With r²SCAN, we obtain for AgCuV2O4 in P-6m2 a calculated VBM–CBM gap of 0.00 eV.
Calculations on YAP (yttrium monoaluminate) (+2.4% [100] uniaxial strain) with r²SCAN+D3(BJ) yield an atomic volume of 10.2 Å³ per atom. In the lab, unstrained YAlO3 (P63/mmc) shows a volume of 12.34 Å³/atom (diffraction).
With GGA-PBEsol, we obtain for CsZnSbCl6 in P312 a lowest q = 0 optical phonon frequency ν_opt (minus sign if imaginary) of 19.69 cm^-1, an average high-frequency dielectric constant of 3.205, a directionally averaged long-wavelength refractive index of 1.790 and a linear birefringence (e-ray index minus o-ray index) of -0.210.
With GGA-PBEsol, we obtain for LaHf2CoIr in Cmcm an atomic volume of 20.5 Å³ per atom.
With vdW-DF, we obtain for chalcopyrite magnesium germanium diphosphide a lowest q = 0 optical phonon frequency ν_opt (minus sign if imaginary) of 111.1 cm^-1.
With HSE06+D3(BJ), we obtain for Te2O3F2 in P-1 (+2% biaxial strain in the (001) plane, other dimensions held) a calculated VBM–CBM gap of 4.80 eV.
Calculations on WCrO4 in Immm with MGGAC (remark: doubtful: the cell's symmetry or starting geometry may have kept it from a lower structure) yield a density of states within about 0.4 eV of the Fermi energy of 0.194 states/eV per atom.
With mBEEF, we obtain for CaLuGaSi in Amm2 a density of states within about 0.2 eV of the Fermi energy of 0.628 states/eV per atom.
Calculations on IrRu in Pm-3m with r²SCAN (remark: without LO-TO splitting) yield a highest-frequency Γ mode without LO–TO splitting of 131 cm^-1.
With r²SCAN, we obtain for GeS2 in I-42d (+2.4% uniaxial strain along [110]) an avg. transverse strain ε_T of -0.553 %.
Calculations on HfZrSn2O8 in C2 with r²SCAN yield an E_form of -2.75 eV per atom.
Calculations on YAg2Al in P63/mmc with GGA-PBEsol yield an atomic volume of 19.9 Å³ per atom.